BaSr3Ge2Se8 (Pm) was studied in DFT-HSE06, where its computed band gap equals 2.3 eV.

CuAgGaAlO4 (I-4) was studied in DFT-HSE06 (remark: doubtful: the cell and its end members may not have kept one structure), where its energy of mixing from Ag2GaAlO4 and Cu2GaAlO4 in the I-4 structure equals 20.23 meV/atom.

CuNb2Sb3 (P-4m2) (-1.5% [001] uniaxial strain) was studied in MN12-SX, where its density of states within about 0.2 eV of the Fermi level equals 0.383 states/eV per atom.

Cd2MgHg2ZnS6 (Cm) (biaxial ε∥ = -2%, (001) plane) was studied in DD-RSH-CAM, where its computed smallest direct gap equals 2.297 eV.

Within DFT-r2SCAN, BaPbSO6 (P312) is found to have a density of 5.945 g/cm³, a mean distance to the nearest neighbour of 1.854 Å, a lattice constant a of 5.218 Å, a lattice constant c of 5.599 Å and a mean distance from the Ba site to its 6 nearest neighbours of 2.684 Å.

Within DFT-PBEsol, Sr3BaS4 (Pm-3m) is found to have a lowest optical phonon at the zone centre (negative if imaginary) of 70.92 cm⁻¹, a mean electronic relative permittivity of 4.891, a long-wavelength refractive index (mean over directions) of 2.212 and a birefringence (extraordinary less ordinary index) of 0.000.

W4Al3 (I4/mmm) was studied in HSE12s, where its density of states within about 0.2 eV of the Fermi level equals 0.370 states/eV per atom.

Within WC, Ti3WPd2 (Cmmm) (P = 4.5 GPa) is found to have a density of states within about 0.2 eV of the Fermi level of 0.942 states/eV per atom.

Within DFT-PBEsol, NaAsSe2 (R3m) is found to have a volume of 23 Å³/atom. Measurements on NaAsSe2 (Pc) find a volume of 25.47 Å³/atom (100 K, diffraction).

BaMn2NAs (I4mm) was studied in DFT-PBEsol, where its formation energy equals -0.6 eV/atom.

Within PET-OMat-S (machine-learned potential), BaSrBiVO6 (R3) (remark: without LO-TO splitting) is found to have a highest zone-center phonon frequency of 703 cm-1.

Li3Sc3Ag3AlGa2 (Imm2) was studied in DFT-r2SCAN, where its highest zone-centre vibration of the computed cell equals 396.6 cm⁻¹ and its energy of mixing from LiScAgAl and LiScAgGa in the F-43m structure equals 0.023 meV/atom.